First-principles data

| crystal | space group | method | result | experimental value |
|---|---|---|---|---|
| C3H4KN3O4 | C2/m | HSE | calculated least direct gap 6.05 eV; calculated band gap with spin-orbit coupling 5.97 eV | - |
| NiSc2P2 | P63/mmc | r²SCAN | field gradient Vzz (Sc) -0.36 ×10²¹ V/m²; field gradient's asymmetry (Sc) 0.00; quadrupole coupling size (Sc) 1.92 MHz; highest NQR line (Sc) 0.412 MHz; field gradient Vzz (Ni) 3.04 ×10²¹ V/m²; field gradient's asymmetry (Ni) 0.00 | - |
| SnRu2Sc8 | Imm2 | r²SCAN | calculated band gap with spin-orbit coupling 0.00 eV | - |
| CdCu2Te3O8Cl2 | P2/c | r²SCAN+U+rVV10 | calculated least direct gap 2.38 eV; calculated band gap with spin-orbit coupling 2.35 eV | - |
| Ag3IrF8 | C2 | r²SCAN | density 6.25 g/cm³ | - |
| GeAtBr | P3m1 | HSE | calculated band gap 2.36 eV | - |
| MnMo4 | I4/m | r²SCAN | magnetic moment 0.00 μB per atom | - |
| CoFe14Ge | Cmmm | r²SCAN | resistivity times mean free path along worst axis 15.8 ×10⁻¹⁶ Ω m²; spin polarisation of current 66 % | - |
| CuLaSi3 | I4mm | r²SCAN | resistivity times mean free path along worst axis 26.0 ×10⁻¹⁶ Ω m² | - |
| Sr4Al5 | P63/mmc | r²SCAN | unscreened plasma energy of free electrons 2.34 eV; least unscreened plasma energy over polarisations 2.26 eV; lowest plasmon 11.12 eV; plasmonic quality −ε1/ε2 at 633 nm 0.02; sunlight absorbed by an opaque piece 45 %; daylight through a 10 nm film 26 % | - |
| ScMgCu2Ga2 | P-3m1 | r²SCAN | calculated band gap 0.00 eV | - |
| Y2CoGe3 | Pmm2 | r²SCAN | resistivity times mean free path along worst axis 85.3 ×10⁻¹⁶ Ω m² | - |
| nickel carbonate (NiCO3) | Pnma | r²SCAN+U shifted to the HSE06 gap | refractive index at 589 nm (along a) 1.71; refractive index at 589 nm (along b) 1.90; refractive index at 589 nm (along c) 1.86 | NiCO3 (R-3c): refractive index 1.93 (at 589 nm, in the basal plane, optical examination in visible light); NiCO3 (calcite type, R-3c): refractive index 1.721 (at 589 nm, along c) |
| CeLaBr6 | P-6 | r²SCAN+U | nearest neighbours (Ce–Br) 3.08 Å; nearest neighbours (La–Br) 3.09 Å | - |
| Mg2IrPt9 | P4/mmm | r²SCAN | sizes of spin moments (with spin-orbit coupling, Ir) 0.65 μB; net spin moment (with spin-orbit coupling) 1.53 μB per formula unit | - |
| Sc2ZrCo | Imm2 | r²SCAN | plasma frequency 3.07 eV; rms Fermi velocity 3.08 ×10⁵ m/s; resistivity times mean free path 17.4 ×10⁻¹⁶ Ω m²; lowest plasma frequency 2.19 eV; highest plasma frequency 3.71 eV; resistivity times mean free path along best axis 13.0 ×10⁻¹⁶ Ω m² | - |